hexagonal-diamond Ge, (11-20) surface plane, H-terminated 6.0 Å slab
functional: r²SCAN
electron affinity: 2.90 eV

M'-YTaO4 in P2/c, neutral Y-on-Ta antisite, 24-atom cell
functional: mBJ
remark: doubtful
computed widest gap near the Fermi level: 2.588 eV
measured: YTaO4 (P2/c): optical gap = 5.1 eV (at an unstated temperature, from absorption and luminescence, on a powder)

B2 CoFe in Pm-3m, (110) surface, 8.0 Å film
functional: GGA-PBE
surface energy: 2.31 J/m²

ordered Zr0.25Ti0.75N in R-3m, (11-20) surface plane, 4.6 Å slab
functional: GGA-PBE
surface energy: 2.67 J/m²

CrB-type NiB, (100) surface plane, 7.2 Å slab
functional: BLYP
density of states within about 0.2 eV of the Fermi level: 0.322 states/eV per atom

Ru2FeSn in Fm-3m, (110) surface plane, 4.3 Å slab
functional: GGA-PBEsol
work function: 4.67 eV

ordered As2Se1.5S1.5, nanosheet
functional: r²SCAN
remark: doubtful
ionization potential: 6.04 eV

rutile SnO2 in P42/mnm, (100) surface plane, 14.5 Å slab
functional: GGA-PBE
electron affinity: 6.75 eV
measured: SnO2 (rutile, P42/mnm): electron affinity = 4.5 eV (approximate, from conduction band minimum versus vacuum)

2H-SnS2 in P-3m1
functional: PBE+D3(BJ)
volume: 22.4 Å³ per atom

GeSi4 in R-3m, Mg substituting for Si (site 4 of 4), 12.5% Mg
functional: GGA-PBEsol
lattice constant a: 3.828 Å
lattice constant c: 51.18 Å
mean distance from the doped site to its 4 nearest neighbours: 2.700 Å
change in volume per atom: 5.473 %

KHg2 in Imma, neutral Hg interstitial (Hg(i)), potassium-rich, 24 atoms/cell
functional: PET-OMat-S (machine-learned potential)
defect formation energy: 0.84 eV

ordered Ba0.25Sr0.75S in Pm-3m
functional: r²SCAN
energy of mixing from SrS and BaS in the Fm-3m structure: 31.01 meV/atom

ordered Si0.5Ge0.5O2 in Cmmm, (010) surface plane, 15.5 Å slab
functional: LAK
computed smallest direct gap: 2.821 eV

BN in P-6m2, nanosheet, thickness of 3 layers
functional: rVV10
ionization potential: 5.82 eV

ordered SnS1.5Se0.5 in R-3m, Bi atom occupying a Se lattice site (BiSe), 1 out of 4
functional: SevenNet-l3i5+D3(BJ) (machine-learned potential)
substitution energy: 1.21 eV

Ni6InSnBiSb in Pmm2
functional: SevenNet-l3i5 (machine-learned potential)
energy of formation: -0.07 eV per atom

Cs4SnPb3I12 in Pm
functional: GGA-PBE
mean distance from Pb to its 6 nearest neighbours: 3.286 Å
mean distance from Sn to its 6 nearest neighbours: 3.249 Å

InGaSe2 in P-3m1
functional: MACE-MPA-0+D3(BJ) (machine-learned potential)
elastic constant C44: 11.38 GPa

B5P3As2 in Imm2, S substituting for P (site 2 of 2), 16.7% S
functional: AM05
computed widest gap near the Fermi level: 0.780 eV
computed gap between filled and empty levels: 0.000 eV

V2CoNiSiGe in I212121
functional: GGA-PBE
largest spin moment on one atom: 0.406 μB
energy of mixing from V2CoNiSi2 and V2CoNiGe2 in the P-4m2 structure: -0.277 meV/atom

Sc4COCl4 in P2/m
functional: r²SCAN
density of states within about 0.2 eV of the Fermi level: 0.303 states/eV per atom

alpha-SnO in P4/nmm, sheet, 2 layers
functional: r2SCAN+rVV10
electron affinity: 3.55 eV
measured: SnO (P4/nmm): electron affinity = 3.8 eV (printed film about 4 nm thick, UPS)

ordered NbAs0.375P0.625 in Cm
functional: r²SCAN
density of states within about 0.4 eV of the Fermi level: 0.239 states/eV per atom

Sn3S5Se in P3m1, neutral Se-on-S antisite (site 1 of 5), 36-atom cell, from the pure elements
functional: PET-OMat-S+D3(BJ) (machine-learned potential)
defect formation energy: 0.28 eV

Cd2Zn3S3Se2 in R3m
functional: Stillinger-Weber (force field)
remark: without LO-TO splitting
top optical phonon: 445 cm⁻¹

Al6P5N in P31m, C atom occupying a P lattice site (CP) (site 1 of 2), 1 out of 15
functional: GGA-PBE
remark: doubtful: it includes the strain energy of another functional's geometry
substitution energy: 2.17 eV

La2Pd2Cd in P4/mbm, (101) surface plane, 7.0 Å slab
functional: r2SCAN+rVV10
work function: 3.01 eV

FePt in R-3m, (11-20) surface, 6.7 Å film
functional: SevenNet-l3i5 (machine-learned potential)
surface energy: 1.95 J/m²

ζ-Nb4C3, N atom occupying a C lattice site (NC) (site 2 of 2), 1 out of 12
functional: RPBE
density of states within about 0.4 eV of the Fermi level: 0.335 states/eV per atom

awaruite (Ni3Fe), neutral H in an interstitial position (H(i)), nickel-rich, 32 atoms/cell
functional: GGA-PBEsol
defect formation energy: -0.07 eV

Hf2Sn2S3Se5 in Cm
functional: rev-vdW-DF2
hole mass (harmonic mean over directions): 0.517 m_e

MnCuCdAl in P4mm, (110) surface plane, 6.0 Å slab
functional: LDA
work function: 4.54 eV